DFT results

formula, symmetry, case, method, result, experiment
CoPt3GeSi3, Pm, -0.75% uniaxial strain along [100], GGA-PBE, length of lattice vector a 5.462 Å; b lattice parameter 3.580 Å; c lattice constant 6.018 Å; mass density 11.30 g cm⁻³; mean nearest-neighbor separation 2.402 Å; shortest Ge nearest-neighbour distance 2.436 Å, -
Cd4KP3, R-3m, -3% (0001) biaxial strain, GGA-PBEsol, length of lattice vector a 4.199 Å; c lattice constant 35.91 Å; mass density 5.287 g cm⁻³; mean nearest-neighbor separation 2.639 Å; shortest Cd nearest-neighbour distance 2.487 Å; maximum distance from Cd to its first-shell neighbors 2.692 Å, "unstrained Cd4KP3 (R-3m): a = 4.353, c = 35.381 Å (200 K, diffraction)"